Simulation summary

formula; space group; system; theory; remark; total magnetic moment per atom [μ_B/atom]; observed
C6 Mn2 N6 Ru1; P-31m; -; N12; not the ground state; 0.7; -
Co1 Fe2 Ge1; P4/mmm; under biaxial strain of -1% in the (100) plane; optB88-vdW; -; 1.3; unstrained Co1 Fe2 Ge1 (F-43m): saturation moment per atom = 1.25 μB (polycrystal, 5 K, SQUID magnetometry at 5 T)
Br6 Cs2 Mn1 Sr1; Fm-3m; -; r²SCAN; -; 0.5; -
Cr1 Ga2 Te4; P-3m1; -; r²SCAN; -; 0.5; -
Ir2 O8 Ru1 V1; Immm; -; r²SCAN; doubtful: the cells may be in different spin or electronic states, so their differences needn't come from the stated change; 0.1; -
Cd1 Cu2 Mg1 O4; R3m; -; r2SCAN+rVV10; -; 0.2; -
Br2 Co1 F2 K2; C2/m; -; optB88-vdW; -; 0.4; -
Ce1 Cu1 Se1 Te1; R-3m; -; PBEsol; -; 0.2; -